- TiTa2NbC4 (space group Cmmm): GGA-PBE density of states within about 0.2 eV of the Fermi level 0.322 states/eV per atom
- L10 NiFe, +1.5% isotropic strain within the (001) plane: GGA-PBEsol density of states within about 0.2 eV of the Fermi level 0.649 states/eV per atom, mean Fermi velocity 4.534 10⁵ m/s, spin polarisation near the Fermi level -43.95 %, largest spin moment on one atom 2.601 μB, energy relative to the unstrained cell 3.770 meV/atom, mean in-plane stress, positive in tension 4.389 GPa; vs lab value: unstrained NiFe (alloy, Fm-3m): ordered moment = 2.6 μB (for Fe, neutron diffuse scattering)
- Ba2BiTaO6 (space group P4/mmm): GGA-PBEsol density of states within about 0.2 eV of the Fermi level 0.102 states/eV per atom
- MoVS3Se (space group P3m1), -3.6% isotropic strain within the (0001) plane: PBE+D3(BJ) density of states within about 0.2 eV of the Fermi level 0.430 states/eV per atom, spin polarisation near the Fermi level -18.43 %, largest spin moment on one atom 0.520 μB, energy relative to the unstrained cell 36.33 meV/atom, mean in-plane stress, positive in tension -9.615 GPa
- ordered Hf0.75Ti0.25N (space group R-3m), +2.4% isotropic strain within the (10-10) plane: GGA-PBE density of states within about 0.2 eV of the Fermi level 0.346 states/eV per atom, energy relative to the unstrained cell 19.59 meV/atom, mean in-plane stress, positive in tension 11.48 GPa
- ZnGeN2 (space group P-6m2): r2SCAN+D3(BJ) density of states within about 0.2 eV of the Fermi level 0.354 states/eV per atom, mean Fermi velocity 3.459 10⁵ m/s
- Sr2AuCrO4 (space group P4/mmm): revPBE (remark: not the ground state; doubtful) density of states within about 0.2 eV of the Fermi level 0.143 states/eV per atom, spin polarisation near the Fermi level 63.92 %
- B2 TiAu (space group Pm-3m): AM05 density of states within about 0.2 eV of the Fermi level 1.713 states/eV per atom, mean Fermi velocity 2.714 10⁵ m/s
- L12 Ni3Ge (space group Pm-3m), at a pressure of 2 GPa: AM05 (remark: doubtful) density of states within about 0.2 eV of the Fermi level 0.483 states/eV per atom
- RuSi2 (space group Fm-3m): DFT-LDA density of states within about 0.2 eV of the Fermi level 0.732 states/eV per atom, mean Fermi velocity 5.767 10⁵ m/s
- C15 ZrV2 (space group Fd-3m): GGA-PBE density of states within about 0.2 eV of the Fermi level 1.859 states/eV per atom
- TaMoS3Se (space group P3m1): vdW-DF density of states within about 0.2 eV of the Fermi level 0.445 states/eV per atom
- Pb3Ge2 (space group R-3m): rVV10 density of states within about 0.2 eV of the Fermi level 0.526 states/eV per atom
- LaYTi2O6 (space group P4/mmm): MS2 density of states within about 0.2 eV of the Fermi level 0.403 states/eV per atom
- cubic perovskite EuTiO3, +1.5% (001) biaxial strain, out-of-plane dimension fixed: GGA-PBEsol (remark: doubtful) density of states within about 0.2 eV of the Fermi level 0.780 states/eV per atom, spin polarisation near the Fermi level 74.03 %
- HfZr (space group P-6m2): GGA-PBE density of states within about 0.2 eV of the Fermi level 0.907 states/eV per atom, mean Fermi velocity 3.112 10⁵ m/s